First-principles data

Ti4IrZn3 (P4/mmm), lattice parameters set to Sc4IrZn3 values by r2SCAN → DOS near E_F (about ±0.2 eV) 0.895 states/eV per atom
Fr2MoAgI6 (Fm-3m) by r2SCAN → cell volume per atom 41 A^3/atom
Cr2IrRh (P4/mmm) by LDA (remark: doubtful: the cell and its end members may not have kept one structure) → alloy formation enthalpy from the P4/mmm parent compounds CrRh and CrIr -5.908 meV per atom
NbRh2Al3 (P4/mmm), (001) biaxial strain, ε = +2% by HSE06 → theoretical band gap 0.0 eV
Ba2SiS4 (Ama2), lattice parameters set to Sr2SiS4 values by PET-OMAD-S (machine-learned potential) → lowest optical phonon frequency at Γ (imaginary shown as negative) 30.18 cm^-1
Hg3ZnS3Te (R3m) by PBEsol → elastic tensor component C44 15.88 GPa, Poisson's ratio (Hill) 0.360, polycrystalline longitudinal sound velocity 3.322 km s⁻¹, transverse sound velocity v_t of the polycrystalline aggregate 1.552 km s⁻¹, elastic Debye temperature θ_D 176.2 K
Ag3Y6Al2In (Immm), lattice parameters set to Mg3Y6Al2In values by r2SCAN (remark: without LO-TO splitting) → highest optical phonon frequency at Γ 226 cm^-1
Hf2TiMnAl3 (P6mm), uniaxially strained by +1% along [11-20] by r2SCAN+rVV10 (remark: doubtful) → total magnetic moment per atom 0.3 μB per atom
CoMn8 (I4/mmm) by r2SCAN (remark: not the ground state; doubtful) → DOS near E_F (about ±0.2 eV) 1.469 states/eV per atom, Hill-averaged shear modulus G_H 130.6 GPa, Hill Young's modulus E_H 343.3 GPa, elastic tensor component C11 523.1 GPa, elastic tensor component C12 141.0 GPa, elastic tensor component C13 260.2 GPa
B2PSb (R3m) by r2SCAN+rVV10 → cell volume per atom 15 A^3/atom
CsLiCdTe2 (I-4m2) by LAK → average electron effective mass 0.21 mₑ
Mg6TiO8 (Fm-3m) by r2SCAN+rVV10 → theoretical band gap 4.1 eV
SiP (P-3m1) by TASK → theoretical direct gap E_g,dir 2.480 eV; vs expt.: SiP (Cmc21): band gap = 1.71 eV
WO3 (P-421m), -1.5% biaxial strain in the (001) plane by HSE06 → theoretical direct gap E_g,dir 2.163 eV; vs expt.: unstrained WO3 (P21/c): smallest direct gap = 3.5 eV (direct optical gap, photoelectrochemical)
YTaN2O (Pmc21) by PBEsol → bulk modulus B_0 173 GPa
In2PAs (C2/m) by PET-OMat-S (machine-learned potential) → cell volume per atom 22 A^3/atom